formula & space group & case & method & remark & result & experiment \\
\hline
Pb$_{2}$CdS$_{2}$Se & P$\bar{3}$m1, no. 164 & (10$\bar{1}$0)-oriented surface, 14.2 Å film & PBEsol & - & mean distance to the nearest neighbour 2.729 Å; distance between the film's outermost nuclei 12.72 Å; shortest distance between two atoms 2.532 Å & - \\
AlB2-type ScB2 & P6/mmm & - & r2SCAN & - & density of states within about 0.4 eV of the Fermi level 0.266 states/eV per atom & - \\
Sc$_{6}$InN$_{7}$ & C2/m, no. 12 & V$_{N}^{×}$ (site 2 of 4), 28-atom cell, from the pure elements & PBEsol & - & formation energy 2.26 eV & - \\
BiSbSeTe$_{2}$ & R3m, no. 160 & under +2.4% of biaxial strain in the (0001) plane & LDA (VWN) & - & calculated gap between filled and empty levels 0.121 eV & - \\
Hf$_{3}$Ru$_{2}$ & P$\bar{3}$, no. 147 & Fe$_{Ru}$ (8-fold site), 1 in 12 & r2SCAN & - & substitution energy 0.39 eV & - \\
CsO & Immm, no. 71 & - & PBEsol & - & static dielectric constant 7.7 & - \\
YNb$_{5}$VSn$_{6}$ & Cmm2, no. 35 & - & SCAN & - & density of states within about 0.4 eV of the Fermi level 0.413 states/eV per atom & - \\
AlBN2 & Pmc21 & - & vdW-DF & - & calculated band gap 4.48 eV & - \\
CdZn4S5 & R3m & - & Stillinger-Weber (force field) & - & bulk modulus 79 GPa & - \\
Sn$_{2}$Pb$_{6}$Se$_{5}$Te$_{2}$S & Pm, no. 6 & - & PET-OMat-S (machine-learned potential) & - & bulk modulus 32 GPa & - \\
NbV3O8 & Pmm2 & - & optB86b-vdW & doubtful: it includes the strain energy of another functional's geometry & formation energy -2.47 eV per atom & - \\
YVO4 & I41/amd & - & LDA & - & volume 12.7 Å³ per atom & volume 13.28 Å³/atom (diffraction) \\
VPBr & P6$_{3}$mc, no. 186 & 2D sheet, 4 layers & r2SCAN+rVV10 & doubtful & work function 5.46 eV & - \\
MgSnO3 & R32 & - & r2SCAN+D3(BJ) & - & formation energy -2.40 eV per atom & - \\
1T-TiSe$_{2}$ & - & 2D sheet, 5 layers & PBE+D3(BJ) & - & density of states within about 0.2 eV of the Fermi level 0.311 states/eV per atom & - \\
ScInN$_{2}$ & R$\bar{3}$m, no. 166 & V$_{N}^{×}$, under +2% of biaxial strain in the (0001) plane ({111} on the underlying cubic axes), 28-atom cell, from the pure elements & PBEsol & doubtful: it includes the strain energy of another functional's geometry & formation energy 2.70 eV & - \\